First-principles data

MnFeCoSn (Pmmm), on the lattice of MnCoRuSn by optB88-vdW => electronic density of states near the Fermi level (within about 0.2 eV) 0.971 states/eV per atom, mean magnitude of the group velocity on the Fermi surface 1.465 10⁵ m/s, degree of spin polarisation around E_F 54.15 %, maximum local spin moment 3.096 μ_B
FeSi2 (iron disilicide) (I4/mcm) by DFT (r2SCAN) (remark: not the ground state) => heat of formation -0.1 eV per atom; vs expt.: FeSi2 (β-lebeauite, Cmce): formation enthalpy -19.4 kcal/mol (298 K)
Mg3Cu3Ge (R-3m) by PET-MAD-S 1.6 (machine-learned potential) => Hill shear modulus 34.97 GPa, Young's modulus (Voigt–Reuss–Hill average) 90.23 GPa, elastic stiffness constant C11 129.6 GPa, elastic stiffness constant C12 54.97 GPa, elastic stiffness constant C13 34.50 GPa, elastic stiffness constant C33 138.2 GPa
TiAgAu (I4mm), on the lattice of TiPtAu by DFT (r2SCAN) => electronic density of states near the Fermi level (within about 0.2 eV) 0.426 states/eV per atom, mean magnitude of the group velocity on the Fermi surface 3.676 10⁵ m/s, degree of spin polarisation around E_F 41.57 %, maximum local spin moment 0.458 μ_B
Ca2LaYZn2 (Pm) by r2SCAN+SOC => electronic density of states near the Fermi level (within about 0.4 eV) 0.925 states/eV per atom, ΔE_mix vs. I4mm CaLaZn and I4mm CaYZn 15.07 meV atom⁻¹
Ti2WNi (P4/mmm) by DFT (r2SCAN) => electronic density of states near the Fermi level (within about 0.2 eV) 0.853 states/eV per atom, mean magnitude of the group velocity on the Fermi surface 3.540 10⁵ m/s, Drude plasma energy ħω_p averaged over directions 4.886 eV, intraband plasma frequency ω_p (E ∥ ab) 5.293 eV, ω_p ∥ c 3.948 eV, orientation-averaged ρλ product 8.889 10⁻¹⁶ Ω m²
V3CrSe8 (P-3m1) by hybrid DFT (HSE06) => calculated energy band gap 0.0 eV
V5Mo (P-3m1) by PET-OMAD-S (machine-learned potential) => lowest Γ-point phonon frequency excluding acoustic modes (imaginary reported as negative) 153.3 cm-1
2H-YCuO2 by PET-OMat-S (machine-learned potential) => V/N 16 Å³ per atom
Cd4Zn3S5Te2 (R3m), at 4.5 GPa by Stillinger-Weber (force field) => V/N 24 Å³ per atom
orthorhombic osmium diboride, +1% biaxial strain in the (001) plane by HSEsol => V/N 9 Å³ per atom; vs expt.: unstrained OsB2 (Pmmn): volume 9.14 Å³/atom (diffraction)
OsP4 (osmium tetraphosphide) (C2221), on the lattice of FeP4 by DFT (r2SCAN) => lowest Γ-point phonon frequency excluding acoustic modes (imaginary reported as negative) 142.7 cm-1
Ta3Ru (Immm) by DFT (r2SCAN) => electronic density of states near the Fermi level (within about 0.2 eV) 0.489 states/eV per atom, mean magnitude of the group velocity on the Fermi surface 5.338 10⁵ m/s, Drude plasma energy ħω_p averaged over directions 5.317 eV, orientation-averaged ρλ product 11.80 10⁻¹⁶ Ω m², relative total energy (P4/mmm phase taken as zero) 28.05 meV atom⁻¹
ordered Cd0.75Hg0.25O (Pm-3m) by PET-MAD-S 1.6 (machine-learned potential) (remark: without LO-TO splitting) => highest optical phonon frequency at Γ 386 cm-1
ordered ZnSiP0.5As1.5 (C2), +3% biaxial strain in the (001) plane by r2SCAN+D4 => static dielectric constant κ 13
Ta2GaC MAX phase, -1.2% uniaxial strain along [1-100] by DFT-PBEsol (remark: without LO-TO splitting) => highest optical phonon frequency at Γ 697 cm-1